Simulation summary

ordered Si0.125Ge0.875 [Pmm2], -0.5% isotropic strain within the (001) plane by DFT-PBE => unit-cell parameter a 4.019 angstrom, b lattice parameter 13.24 angstrom, cell length c 7.001 angstrom, mass per unit volume 4.783 g cm⁻³, mean nearest-neighbour distance 2.457 angstrom, min. Si–1NN distance 2.392 angstrom
LaYHf2O7 [Imma], -0.5% isotropic strain within the (100) plane by DFT-PBEsol => unit-cell parameter a 7.477 angstrom, b lattice parameter 7.413 angstrom, cell length c 10.50 angstrom, mass per unit volume 7.952 g cm⁻³, mean nearest-neighbour distance 2.113 angstrom, min. O–1NN distance 2.055 angstrom
luzonite-type In0.25Ga0.75P [P-43m] by DFT-PBEsol => unit-cell parameter a 5.548 angstrom, mass per unit volume 4.355 g cm⁻³, mean nearest-neighbour distance 2.388 angstrom
WSiC2 [P3m1], uniaxial [11-20] strain of +0.5% by DFT-PBEsol => unit-cell parameter a 3.094 angstrom, cell length c 11.06 angstrom, mass per unit volume 8.514 g cm⁻³, mean nearest-neighbour distance 1.934 angstrom, min. C–1NN distance 1.885 angstrom, maximum distance from C to its first-shell neighbors 2.094 angstrom
Sr2CuFeF9 [P21] by PBE+U => unit-cell parameter a 5.804 angstrom, b lattice parameter 7.498 angstrom, cell length c 8.571 angstrom, conventional unit cell angle β 93.80 deg
AlBNP [R3m] by DFT-r2SCAN => unit-cell parameter a 3.152 angstrom, cell length c 31.91 angstrom, mass per unit volume 3.005 g cm⁻³, mean nearest-neighbour distance 1.899 angstrom
LuGa2AlS6 [R3] by DFT-PBEsol => unit-cell parameter a 6.256 angstrom, cell length c 16.94 angstrom, mass per unit volume 4.631 g cm⁻³, mean nearest-neighbour distance 2.390 angstrom, min. Lu–1NN distance 2.601 angstrom, maximum distance from Lu to its first-shell neighbors 2.663 angstrom
CuZrWO6 [P42nm], +2% biaxial strain in the (110) plane by DFT-PBEsol => unit-cell parameter a 4.773 angstrom, cell length c 9.290 angstrom, mass per unit volume 6.823 g cm⁻³, mean nearest-neighbour distance 1.951 angstrom, min. O–1NN distance 1.900 angstrom, maximum distance from O to its first-shell neighbors 2.222 angstrom
SrCaRuO4 [I4mm] by DFT-PBEsol => unit-cell parameter a 3.799 angstrom, cell length c 12.39 angstrom, mass per unit volume 5.439 g cm⁻³, mean nearest-neighbour distance 2.058 angstrom
Co3Ni3Cd2C2 [P4mm], +0.5% biaxial strain in the (110) plane by DFT-PBE => unit-cell parameter a 3.848 angstrom, cell length c 7.732 angstrom, mass per unit volume 8.727 g cm⁻³, mean nearest-neighbour distance 2.074 angstrom, min. Ni–1NN distance 1.924 angstrom, maximum distance from Ni to its first-shell neighbors 1.957 angstrom
Os [P63/mmc] by DFT-r2SCAN => unit-cell parameter a 2.740 angstrom, cell length c 4.321 angstrom, mass per unit volume 22.49 g cm⁻³, mean nearest-neighbour distance 2.678 angstrom, min. Os–1NN distance 2.678 angstrom, maximum distance from Os to its first-shell neighbors 2.740 angstrom; vs experimental value: a = 2.72 Å (hcp, 298 K), density 22.7 g/cm³ (hcp, 293 K)
PtPdGeSi [Pm] by DFT-PBEsol => unit-cell parameter a 5.675 angstrom, b lattice parameter 3.573 angstrom, cell length c 6.062 angstrom, mass per unit volume 10.87 g cm⁻³, mean nearest-neighbour distance 2.458 angstrom
Na2Cr3TaO8 [R-3m] by PBE+U => unit-cell parameter a 6.237 angstrom, cell length c 15.15 angstrom
Sb2Se3 [Pnma], uniaxial [010] strain of +1.5% by PBE+D3(BJ) => unit-cell parameter a 11.62 angstrom, b lattice parameter 4.049 angstrom, cell length c 11.25 angstrom, mass per unit volume 6.028 g cm⁻³, mean nearest-neighbour distance 2.695 angstrom, min. Sb–1NN distance 2.640 angstrom; vs experimental value: Sb2Se3 (Pnma): a = 11.68 Å (300 K, on the paper's own axes); unstrained Sb2Se3 (Pnma): density 5.81 g/cm³ (300 K)
rock-salt LaSe [Fm-3m], at 3 GPa by DFT-PBE => unit-cell parameter a 6.024 angstrom, mass per unit volume 6.619 g cm⁻³, mean nearest-neighbour distance 3.012 angstrom, min. La–1NN distance 3.012 angstrom, maximum distance from La to its first-shell neighbors 3.012 angstrom, relative volume change -3.880 %; vs experimental value: LaSe (Fm-3m) at ambient pressure: a = 6.044 Å (diffraction)
hexagonal HgO by PBE+D3(BJ) => unit-cell parameter a 3.638 angstrom, cell length c 8.803 angstrom, mass per unit volume 10.69 g cm⁻³, mean nearest-neighbour distance 2.069 angstrom; vs experimental value: a = 3.577, c = 8.681 Å (trigonal), density 11.14 g/cm³ (trigonal)
GeBi2Te4 [R-3m], at 2 GPa by rVV10 => unit-cell parameter a 4.373 angstrom, cell length c 40.99 angstrom, mass per unit volume 7.346 g cm⁻³, mean nearest-neighbour distance 3.060 angstrom, min. Ge–1NN distance 3.025 angstrom, maximum distance from Ge to its first-shell neighbors 3.025 angstrom; vs experimental value: GeBi2Te4 (trigonal, R-3m) at ambient pressure: a = 4.323 Å, density 7.512 g/cm³ (calculated from X-ray cell)
Mn2FePtNi4 [Pmm2], -1.5% isotropic strain within the (010) plane by DFT-PBEsol => unit-cell parameter a 3.521 angstrom, b lattice parameter 3.644 angstrom, cell length c 7.048 angstrom, mass per unit volume 10.94 g cm⁻³, mean nearest-neighbour distance 2.463 angstrom, min. Fe–1NN distance 2.437 angstrom
Nb4CN3 [P-6m2] by DFT-r2SCAN => unit-cell parameter a 3.119 angstrom, cell length c 10.50 angstrom, mass per unit volume 7.988 g cm⁻³, mean nearest-neighbour distance 2.203 angstrom
Cd2Zn3SeTe4 [R3m] by DFT-r2SCAN => unit-cell parameter a 4.383 angstrom, cell length c 53.93 angstrom, mass per unit volume 5.608 g cm⁻³, mean nearest-neighbour distance 2.651 angstrom, min. Cd–1NN distance 2.645 angstrom, maximum distance from Cd to its first-shell neighbors 2.837 angstrom
NaYBi [I4/mmm], -1.5% isotropic strain within the (001) plane by DFT-PBE => unit-cell parameter a 4.421 angstrom, cell length c 17.73 angstrom, mass per unit volume 6.151 g cm⁻³, mean nearest-neighbour distance 3.153 angstrom, min. Bi–1NN distance 3.167 angstrom, maximum distance from Bi to its first-shell neighbors 3.393 angstrom
gamma-P3N5, uniaxial [001] strain of -1.2% by DFT-PBEsol => unit-cell parameter a 2.619 angstrom, b lattice parameter 12.93 angstrom, cell length c 4.357 angstrom, mass per unit volume 3.667 g cm⁻³, mean nearest-neighbour distance 1.665 angstrom, min. N–1NN distance 1.582 angstrom; vs experimental value: P3N5 (Imm2): a = 2.617 Å (powder, synchrotron XRD, on the paper's own axes); unstrained P3N5 (γ, Imm2): density 3.65 g/cm³
TiTaNbN3 [P3m1], at 20 GPa by DFT-PBEsol => unit-cell parameter a 2.981 angstrom, cell length c 7.457 angstrom, mass per unit volume 10.53 g cm⁻³, mean nearest-neighbour distance 2.105 angstrom, min. Ta–1NN distance 2.136 angstrom, maximum distance from Ta to its first-shell neighbors 2.140 angstrom
ZrSiC2 [P3m1] by DFT-PBE => unit-cell parameter a 3.342 angstrom, cell length c 11.13 angstrom, mass per unit volume 4.420 g cm⁻³, mean nearest-neighbour distance 1.991 angstrom, min. Si–1NN distance 1.859 angstrom, maximum distance from Si to its first-shell neighbors 2.013 angstrom
WTiV2O8 [Pm] by DFT-PBE => unit-cell parameter a 4.686 angstrom, b lattice parameter 2.918 angstrom, cell length c 9.389 angstrom, mass per unit volume 5.971 g cm⁻³, mean nearest-neighbour distance 1.921 angstrom, conventional unit cell angle β 91.02 deg
Al2GaNP2 [P3m1] by DFT-PBEsol => unit-cell parameter a 3.643 angstrom, cell length c 8.969 angstrom, mass per unit volume 3.216 g cm⁻³, mean nearest-neighbour distance 2.138 angstrom
ZrWTi2Si4 [Pmm2] by DFT-r2SCAN => unit-cell parameter a 3.572 angstrom, b lattice parameter 7.413 angstrom, cell length c 4.773 angstrom, mass per unit volume 6.347 g cm⁻³, mean nearest-neighbour distance 2.561 angstrom
CuHfF6 [P-1] by DFT-PBEsol => unit-cell parameter a 5.617 angstrom, b lattice parameter 5.620 angstrom, cell length c 5.622 angstrom, mass per unit volume 4.696 g cm⁻³, mean nearest-neighbour distance 1.991 angstrom, min. F–1NN distance 1.989 angstrom
Ta3NbTi2C6 [Pm], +0.75% isotropic strain within the (001) plane by DFT-PBE => unit-cell parameter a 5.469 angstrom, b lattice parameter 3.164 angstrom, cell length c 7.645 angstrom, mass per unit volume 10.09 g cm⁻³, mean nearest-neighbour distance 2.202 angstrom, min. Nb–1NN distance 2.203 angstrom
Li2Co3TaO8 [R-3m], uniaxial [0001] strain of -2% by DFT-PBEsol => unit-cell parameter a 5.799 angstrom, cell length c 13.59 angstrom, mass per unit volume 6.287 g cm⁻³, mean nearest-neighbour distance 1.905 angstrom, min. O–1NN distance 1.889 angstrom, maximum distance from O to its first-shell neighbors 1.991 angstrom
Ge4SSeTe2 [Pm] by rev-vdW-DF2 => unit-cell parameter a 4.524 angstrom, b lattice parameter 4.000 angstrom, cell length c 11.23 angstrom, mass per unit volume 5.365 g cm⁻³, mean nearest-neighbour distance 2.627 angstrom, conventional unit cell angle β 90.57 deg
GaBNP [P-6m2] by PBE+D3(BJ) => unit-cell parameter a 3.201 angstrom, cell length c 6.965 angstrom, mass per unit volume 3.372 g cm⁻³, mean nearest-neighbour distance 1.848 angstrom, min. B–1NN distance 1.848 angstrom, maximum distance from B to its first-shell neighbors 1.848 angstrom